Calculated properties

Mg6SiSnGe [Imm2], +2.4% biaxial strain in the (010) plane | vdW-DF-cx | mean atomic volume 24 Å^3/atom
PtNi3Al4 [P4/mmm], +2.4% biaxial strain in the (001) plane | PBE | mean atomic volume 13 Å^3/atom
Pt₅Ni₃ [Cmm2], -1% (100) biaxial strain | MEAM (force field) | mean atomic volume 14 Å^3/atom
rhombohedral BaTiO₃, -1.5% (0001) biaxial strain | PBE | mean atomic volume 13 Å^3/atom [measured: unstrained BaTiO3 (R3m): volume = 12.84 Å³/atom (diffraction)]